Calculations on orthorhombic Cu₂CdHfSe₂Te₂ (#42) (biaxially strained by -0.5% in the (001) plane) with HISS yield a calculated band gap of 1.90 eV. Calculations on tetragonal Ti₆CoCuRh₄ (#139) with HSE06 yield a calculated band gap of 0.00 eV. With r2SCAN, we obtain for orthorhombic NbZrTa₂N₄ (#25) a calculated band gap of 0.00 eV. Calculations on LaCu2Ni3 (P6/mmm) with SG4 yield a calculated band gap of 0.00 eV. Experiment gives it a band gap of 0 eV (Haucke compound, a metal, no gap). Calculations on hexagonal BaO (#186) with rVV10 yield a calculated band gap of 1.90 eV. In the lab, BaO (NaCl structure, Fm-3m) shows a band gap of 3.98 eV (2 K, direct, at X). With HSE06, we obtain for tetragonal NaK₂AgO₂ (#139) a calculated band gap of 2.39 eV. With r2SCANh+SOC, we obtain for cubic Ra₂LuBiO₆ (#225) a calculated band gap of 2.89 eV. With PBEsol+DMFT, we obtain for tetragonal NiZnTe (#129) a calculated band gap of 0.00 eV. With r2SCAN, we obtain for orthorhombic InB₃P₂As₂ (#38) (remark: doubtful: so small a gap may close between the k-points) a calculated band gap of 0.04 eV. With r2SCAN, we obtain for tetragonal VO (#129) a calculated band gap of 0.00 eV. Calculations on VAl5 (P6322) with HSE06 yield a calculated band gap of 0.00 eV. With PBEsol, we obtain for MgAg2SiSSe3 (Cm) a calculated band gap of 0.84 eV. Calculations on chalcopyrite BeGeN₂ (biaxially strained by +1.6% in the (001) plane) with HSE03 yield a calculated band gap of 4.10 eV. Measurements on unstrained BeGeN2 (Pmc21) find a band gap of 4.9 eV (powder, diffuse reflectance). With HSE06, we obtain for orthorhombic HfNb₅ (#65) a calculated band gap of 0.00 eV. With HSE06, we obtain for hexagonal YZrB₄ (#191) (SL with (m, n) = (1, 1)) a calculated band gap of 0.00 eV. Calculations on Ni3Cu2Ge (Cmmm) with HSE06 yield a calculated band gap of 0.00 eV.